Within HSEsol, L10 iron platinum is found to have a volume of 14 Å³/atom. In experiments on FePt (P4/mmm), the volume is 13.70 Å³/atom (diffraction).
La3Ni (space group Pnma, No. 62) was studied in revPBE, where its volume equals 31 Å³/atom.
Within r2SCANh, α-calcium tetraborate is found to have a volume of 10 Å³/atom.
MnPd (space group Pm-3m) was studied in PBE0, where its volume equals 15 Å³/atom. Measurements on it find a volume of 15.63 Å³/atom (diffraction).
Within HSE06, chalcopyrite CdSnAs2 (space group I-42d) is found to have a volume of 28 Å³/atom.
Within PET-MAD (a learned potential that was trained on r2SCAN), at its own relaxed structure and not DFT's, YSi2 (space group P6/mmm) is found to have a volume of 19 Å³/atom. When it is measured, the volume is 17.71 Å³/atom (diffraction).
Within PET-OMATPES (a learned potential that was trained on r2SCAN), at its own relaxed structure and not DFT's, cubic barium metatitanate (space group Pm-3m, No. 221) is found to have a volume of 13 Å³/atom. When it is measured, the volume is 12.86 Å³/atom (diffraction).
Within LAK, PGO (space group P3, No. 143) is found to have a volume of 18 Å³/atom. Experiment gives it a volume of 16.76 Å³/atom (diffraction).
tetragonal sodium tetrathioantimonate was studied in B3LYP, where its volume equals 27 Å³/atom. As measured, it has a volume of 23.39 Å³/atom (diffraction).
C14 ScOs2 was studied in PBE0, where its volume equals 16 Å³/atom.
Within LAK, eta-TiNi3 (space group P6_3/mmc, No. 194) is found to have a volume of 12 Å³/atom. Experimentally, it has a volume of 11.67 Å³/atom (diffraction).
Within BEEF-vdW, Cs2HgSe2 (space group Pbam, No. 55) is found to have a volume of 45 Å³/atom. When Cs2HgSe2 (Pbam) is measured, the volume is 39.83 Å³/atom (100 K, diffraction).